In4Te3 (Pnnm): calculated and measured properties

Band gap
- calculated, HSE06, on the r²SCAN+rVV10 structure: 0.47 eV
- calculated, PBE0, on the r²SCAN+rVV10 structure: 1.01 eV
- calculated, LDA: 0.07 eV
- calculated, HISS, on the r²SCAN+rVV10 structure: 0.61 eV
- calculated, BEEF-vdW: 0.14 eV
- calculated, r²SCAN: 0.36 eV
- calculated, HSE: 0.48 eV
- calculated, GGA-PBE: 0.11 eV
- calculated, G0W0 from PBE, on the r²SCAN+rVV10 structure: 0.42 eV
- calculated, GLLB-SC, on the r²SCAN+rVV10 structure: 0.36 eV
- calculated, GGA-PBEsol: 0.06 eV
- calculated, optB88-vdW: 0.10 eV
- calculated, revPBE: 0.15 eV
- calculated, PBE0: 1.22 eV
- lab: 0.48 eV (In4Se3 type, orthorhombic, direct)
- lab: 0.46 eV

Volume
- calculated, GGA-PBE: 33.76 Å³/atom
- calculated, r²SCAN+D4: 32.51 Å³/atom
- calculated, revTPSS: 31.39 Å³/atom
- calculated, LDA: 30.07 Å³/atom
- calculated, SCAN: 32.85 Å³/atom
- calculated, RPBE: 36.54 Å³/atom
- calculated, HSE: 33.22 Å³/atom
- calculated, GGA-PBEsol: 31.1 Å³/atom
- calculated, MS2: 31.35 Å³/atom
- calculated, r²SCAN: 33.19 Å³/atom
- calculated, r²SCAN+D3: 32.18 Å³/atom
- calculated, PBE0: 33.26 Å³/atom
- calculated, r²SCANh: 33.26 Å³/atom
- calculated, r²SCAN+rVV10: 32.09 Å³/atom
- lab: 31.62 Å³/atom (diffraction)

Formation energy
- calculated, r²SCAN, corrected for spin-orbit coupling: -0.393 eV/atom
- calculated, optB88-vdW: -0.296 eV/atom
- calculated, PBE0: -0.394 eV/atom
- calculated, r²SCAN+D3: -0.383 eV/atom
- calculated, revTPSS: -0.245 eV/atom
- calculated, GGA-PBE: -0.285 eV/atom
- calculated, vdW-DF3-opt2: -0.267 eV/atom
- calculated, RPBE: -0.299 eV/atom
- calculated, LDA: -0.248 eV/atom
- calculated, r²SCAN: -0.398 eV/atom
- calculated, GGA-PBEsol: -0.248 eV/atom
- calculated, HSE: -0.372 eV/atom
- calculated, PBE+D3: -0.251 eV/atom
- calculated, SCAN: -0.343 eV/atom
- lab: -235.5 kJ/mol, or -0.3487 eV/atom (formation enthalpy, powder, 298.15 K, bomb calorimetry of the reaction with Te to InTe)